Computed values

* GeS2Te2Ti [P-3m1]: vdW-DF-C09 volume 22.2 Å³/atom
* HfInPd2 [P4/mmm]: MACE-MPA-0 (machine-learned potential) elastic constant C44 34.70 GPa, Poisson's ratio (Hill average) 0.330, longitudinal speed of sound in a polycrystal 3.544 km/s, transverse speed of sound in a polycrystal 1.784 km/s, elastic Debye temperature 225.0 K; vs measured: HfInPd2 (Heusler, Fm-3m): Debye temperature 243 K (ceramic, calorimetric, specific heat)
* Cu4GeMg2Zr [P4/mmm]: GGA-PBEsol density of states within about 0.2 eV of the Fermi level 0.388 states/eV per atom, shear modulus (Hill average) 49.52 GPa, Young's modulus (Hill average) 127.3 GPa, elastic constant C11 165.7 GPa, elastic constant C12 47.43 GPa, elastic constant C13 79.73 GPa
* Ir2Pt [P-3m1]: DFT-LDA elastic constant C13 226.5 GPa, elastic constant C33 642.3 GPa, elastic constant C44 156.7 GPa, Poisson's ratio (Hill average) 0.296, longitudinal speed of sound in a polycrystal 5.142 km/s, transverse speed of sound in a polycrystal 2.766 km/s
* C2H8BrN [C2/m], constrained to the C2H8IN lattice: N12 (remark: doubtful) hole mass (harmonic mean over directions) 9.225 m_e
* HfGeSe4 [I41/a]: SevenNet-l3i5 (machine-learned potential) elastic constant C44 22.13 GPa, Poisson's ratio (Hill average) 0.359, longitudinal speed of sound in a polycrystal 3.892 km/s, transverse speed of sound in a polycrystal 1.824 km/s, elastic Debye temperature 213.1 K
* AsCuOPt [P4/nmm]: r2SCAN meta-GGA density 8.724 g/cm³, mean distance to the nearest neighbour 2.238 Å, lattice constant a 3.898 Å, lattice constant c 8.756 Å, mean distance from the Pt site to its 8 nearest neighbours 2.630 Å
* GeSeU [I4/mmm]: PBEsol+SOC (remark: doubtful) density of states within about 0.2 eV of the Fermi level 1.442 states/eV per atom, largest spin moment on one atom 1.251 μB, largest orbital moment on one atom, in size 1.759 μB; vs measured: ordered moment 0.3 μB (UGeTe type, for U)
* C30H15IN9 [P1], at a pressure of 2 GPa: r2SCAN+D3(BJ) (remark: doubtful: the cell isn't fully relaxed) net moment 0.02 μB/atom
* N2Si [Pa-3], [001] axis strained uniaxially by +1.2%: HSE06 hybrid DFT density 4.281 g/cm³, mean distance to the nearest neighbour 1.599 Å, shortest distance from N to its first shell of neighbours 1.457 Å, longest distance from N to its first shell of neighbours 1.457 Å, mean transverse strain -0.180 %
* VPd6In [P4/mmm], at 5 GPa: TM net moment 0.09 μB/atom
* CoNa2Se2 [Ibam], spin-parallel state: r2SCAN meta-GGA (remark: doubtful: the cell isn't fully relaxed) net moment 0.60 μB/atom